Computed values

In experiments on HfO2 (P21/c), the volume is 11.53 Å³/atom (diffraction). monoclinic HfO2 was studied in HSE06, where its atomic volume equals 11.4 Å³ per atom.